DFT results

* CuGaClBr3 [P1]: DFT (r2SCAN) cell volume per atom 28.7 Å^3/atom
* Fe3CoPdNi [P3m1]: DFT (r2SCAN) cell volume per atom 12.1 Å^3/atom
* fluorine [I-43m]: PET-OMat-S+D3(BJ) (machine-learned potential) cell volume per atom 20.8 Å^3/atom
* ZrSc2Pt3Cd3 [Amm2]: PET-OMAD-S (machine-learned potential) cell volume per atom 18.7 Å^3/atom
* AgSe2O5 [C2/c]: optPBE-vdW cell volume per atom 16.0 Å^3/atom
* Mo2Zr2S5Te3 [P3m1]: rVV10 cell volume per atom 23.3 Å^3/atom
* phosphorus trifluoride [Ama2]: r2SCAN+D3(BJ) (remark: doubtful: two programs disagree under rev-vdW-DF2) cell volume per atom 16.3 Å^3/atom
* SnGe [C2/m], -0.8% isotropic strain within the (001) plane: DFT-PBEsol cell volume per atom 28.2 Å^3/atom
* Pt5Zn3 [Pbam]: DFT (r2SCAN) cell volume per atom 14.5 Å^3/atom
* Fe4Co2PdNi [P4mm], external pressure of 4 GPa: DFT-PBEsol cell volume per atom 11.3 Å^3/atom
* CsCl-type calcium telluride, external pressure of 1 GPa: MS-B86bl cell volume per atom 30.2 Å^3/atom [expt.: CaTe (Fm-3m) at ambient pressure: volume = 31.93 Å³/atom (diffraction)]
* Co [Fm-3m]: MEAM (force field) cell volume per atom 11.1 Å^3/atom [expt.: volume = 11.17 Å³/atom (diffraction)]
* Mg5TaO6 [C2/m]: PET-OMat-S (machine-learned potential) cell volume per atom 10.3 Å^3/atom
* Al2SSe2 [Cc], [001] axis strained uniaxially by +1%: DFT-PBEsol cell volume per atom 23.7 Å^3/atom
* FePdAs [P4/nmm]: PET-OMat-S (machine-learned potential) cell volume per atom 14.2 Å^3/atom
* CoNiCu [P3m1]: DFT-PBEsol cell volume per atom 10.7 Å^3/atom